With r²SCAN+SOC, we obtain for the (100) face of TiPt$_7$ (I4/mmm) (9.7 Å thick layer) an E$_{vac}$ − E$_F$ of 5.29 eV.

Calculations on Li$_2$ZnSiS$_2$Te$_2$ (C2) with SOGGA yield a harmonic mean of the directional hole effective masses of 1.072 m_0 and a frequency of the highest optical mode at Γ in the computed cell of 511.9 cm^-1.

Calculations on a neutral vacancy on the tantalum sublattice (VTa) (next to 4 Mo and 10 Ta) in Ta$_3$Mo (P4/nmm) (32 atoms/cell) with r2SCAN (remark: doubtful: the result may have an error that comes from the set-up or the analysis) yield a mean radial displacement of the defect's first coordination shell (positive outward) of -0.024 Å.

With r2SCAN, we obtain for Mn substituting for Co (site 1 of 2) in Ca3Co2O6 (R-3c) (1 in 8) a net μ$_{spin}$ per cell of 14 Bohr magnetons and a maximum spin magnetic moment on a single atom of 2.819 Bohr magnetons.

With OFR2, we obtain for copper indium diselenide (CuInSe$_2$) (I$\bar{4}$2m) a volume of 25.7 Å3/atom. In the lab, CuInSe2 (I-42d) shows a volume of 24.24 Å³/atom (diffraction).

With vdW-DF3-opt2, we obtain for a neutral vacancy on the bromine sublattice (VBr) (next to 1 Ca and 2 Hg) in Ca$_2$HgBr$_6$ (C2/m) (27-atom cell, chemical potentials of the pure elements) a defect formation enthalpy ΔH$_f$ of 2.44 eV.

Calculations on a molybdenum atom occupying a ruthenium lattice site (MoRu) in Ba$_2$MgRuO$_6$ (Fm$\bar{3}$m) (substitution level 1/4) with HSE06 (remark: not the ground state) yield an energy of substitution of -5.88 eV.

Calculations on the (100) face of HfNbPd (P4/nmm) (8.5 Å thick layer) with BEEF-vdW (remark: doubtful: it includes the strain energy of another functional's geometry) yield a γ$_{surf}$ of 2.21 J/m².

With PBEsol, we obtain for AgAu$_3$Hg$_4$Se$_2$S$_2$ (P1) a volumetric mass density of 9.686 g/cm3, a mean NN distance of 2.397 Å, an a-axis lattice constant of 6.249 Å, an average bond length from S to its 3 closest atoms of 2.363 Å and an average bond length from Se to its 3 closest atoms of 2.479 Å.

Calculations on a chlorine atom occupying a tellurium lattice site (ClTe) in palladium ditelluride (PdTe$_2$) (Pa$\bar{3}$) (substitution level 1/16) with LDA (remark: doubtful: it includes the strain energy of another functional's geometry) yield an energy of substitution of 0.08 eV.

With r2SCAN, we obtain for Ta3Nb3Pt2 (R32) an E$_{form}$ of -0.46 eV atom⁻¹.

Calculations on the (100) face of Fr$_2$VOF$_5$ (I4mm) (6.3 Å thick layer) with HISS+SOC yield a computed electronic band gap of 5.80 eV.